Calculated properties

PBEsol predicts that AlCuPt₂ in Pmmm, No. 47 has a longitudinal speed of sound in a polycrystal of 4.760 km/s, a transverse speed of sound in a polycrystal of 2.392 km/s and an elastic Debye temperature of 334.5 K.

PBEsol predicts that TbYIn2Al4 in P4/mmm has a lowest optical phonon at the zone centre (negative if imaginary) of 86.28 cm⁻¹.

HSE06 gives LaNiO2 in P4/mmm (+1.6% uniaxial strain along [001]) a calculated band gap of 0.00 eV.

PET-OMat-S (machine-learned potential) predicts that ordered Sr₁.₅Ca₁.₅Pb₅ in C2, No. 5 has a shear modulus (Hill average) of 9.83 GPa, a Young's modulus (Hill average) of 26.42 GPa, a Poisson's ratio (Hill average) of 0.343, a longitudinal speed of sound in a polycrystal of 2.302 km/s, a transverse speed of sound in a polycrystal of 1.124 km/s and an elastic Debye temperature of 117.5 K.

PET-MAD-S 1.6 (machine-learned potential) gives K2PdH3Cl in Amm2 a bulk modulus of 12 GPa.

SevenNet-0 (machine-learned potential) predicts that Hf₆NO in R3̄, No. 148 (under 6 GPa pressure) has a volume of 16.8 Å³ per atom.

r²SCAN predicts that InBa₃O₄F in I4/mcm, No. 140 (remark: doubtful) has a hole mass (harmonic mean over directions) of 2.423 m_e.

vdW-DF-cx gives MnPt9Au2 in P4/mmm a density of states within about 0.4 eV of the Fermi level of 0.957 states/eV per atom, a spin polarisation near the Fermi level of 7.86 % and a largest spin moment on one atom of 3.772 μB.

PBEsol predicts that ordered CdSe₀.₁₂₅Te₀.₈₇₅ in Pmm2, No. 25 (with the lattice vectors of Hg₈SeTe₇) has an elastic Debye temperature of 163.7 K.

r²SCAN predicts that SnIn₂SrO₆ in R3̄, No. 148 has a calculated band gap of 2.90 eV.

rev-vdW-DF2 gives cinnabar-type HgSe in P3221 a volume of 26.5 Å³ per atom. Experimentally, HgSe (F-43m) has a volume of 28.07 Å³/atom (diffraction).

MS2 predicts that AlAsO₄ in C222₁, No. 20 has a volume of 15.2 Å³ per atom. Experimentally, AlAsO4 (P3121) has a volume of 13.66 Å³/atom (diffraction).

LDA (VWN) gives Ti₆C₃N₂ in C2/m, No. 12 a calculated band gap of 0.00 eV.

PBEsol+D3 gives ordered GaP₀.₈₇₅As₀.₁₂₅ in Fmm2, No. 42 (remark: doubtful: it includes the strain energy of another functional's geometry) a formation energy of -0.38 eV per atom.

r²SCAN+D3(BJ) gives C₈H₂₆Al₂N₄ in P1̄, No. 2 (under 1.5 GPa pressure) (remark: doubtful: the cell isn't fully relaxed) a calculated smallest direct gap of 4.262 eV.

SevenNet-0+D3(BJ) (machine-learned potential) gives ZrP2O6H2 in P-3m1 (on the lattice of ZrP2O6F2) a bulk modulus of 34 GPa.

r²SCAN+D3(BJ) predicts that C4H10Br2CuN10 in P-1 (at 8 GPa) (remark: doubtful: two programs disagree under rVV10) has a calculated band gap of 1.11 eV.

LDA gives Hf2SnS2Se4 in P3m1 (at 3 GPa) (remark: doubtful: the gap is so narrow that the bands may be crossed or inverted) a calculated band gap of 0.09 eV.

r²SCAN gives Hf4AlC2Se in P-6m2 a volume of 16.2 Å³ per atom.

r²SCAN predicts that Co₄LuNaO₈ in F4̄3m, No. 216 has an electron effective mass of 0.96 electron masses.

EAM (force field) gives Mo₃W₂Ta₃ in Immm, No. 71 (uniaxially strained by +1.6% along [010]) an energy relative to the unstrained cell of 3.688 meV/atom and a uniaxial stress, positive in tension of 4.490 GPa.

HSE06 predicts that MnIn in P4/mmm has a calculated band gap of 0.00 eV.

PBEsol predicts that Al₂MoTi₃ in P4/mmm, No. 123 (under 2 GPa pressure) has a volume of 15.5 Å³ per atom.

PBEsol predicts that Sn₃SSeTe in Cm, No. 8 has a lowest optical phonon at the zone centre (negative if imaginary) of 30.57 cm⁻¹.

GFN1-xTB (tight binding) predicts that Ga5AlP2As4 in Pmm2 (+5.4% shear strain between [010] and [001]) has an energy relative to the unstrained cell of 8.146 meV/atom and a shear stress of 2.180 GPa.

LDA gives Mn8Sn in I4/mmm (+2% uniaxial strain along [001], other dimensions held) a density of states within about 0.2 eV of the Fermi level of 1.239 states/eV per atom.

PBEsol gives Li₂MgSiSe₄ in I4̄2m, No. 121 a volume of 23.1 Å³ per atom.

rev-vdW-DF2 predicts that ScTaO4 in P21 (+1.5% shear strain between [100] and [010]) has a calculated smallest direct gap of 3.218 eV.

SevenNet-0 (machine-learned potential) gives YNi3B2 in P6/mmm (on the lattice of YRh3B2) an elastic constant C44 of 54.66 GPa, a Poisson's ratio (Hill average) of 0.282, a longitudinal speed of sound in a polycrystal of 5.223 km/s, a transverse speed of sound in a polycrystal of 2.879 km/s and an elastic Debye temperature of 402.1 K.

PBEsol predicts that Pt₃Mn in P4/mmm, No. 123 (under biaxial strain of +1.6% in the (001) plane) has a density of states within about 0.4 eV of the Fermi level of 0.906 states/eV per atom, a largest spin moment on one atom of 3.293 μB and a mean in-plane stress, positive in tension of 4.949 GPa. Experiment gives unstrained Pt3Mn (Pm-3m) an ordered moment of 3.6 μB (for Mn, 77 K, neutron diffraction with magnetization).

PBEsol predicts that ZnAg₂SiSSe₃ in Cm, No. 8 (under biaxial strain of +2.4% in the (001) plane) has a volume of 23.3 Å³ per atom.

PBEsol predicts that NiCo in Pm-3m has a density of states within about 0.2 eV of the Fermi level of 1.766 states/eV per atom, a mean Fermi velocity of 2.069 10⁵ m/s, a spin polarisation near the Fermi level of -85.04 % and a largest spin moment on one atom of 1.743 μB. In experiments on NiCo (alloy, Fm-3m), the ordered moment is 1.8 μB (for Co, neutron diffuse scattering).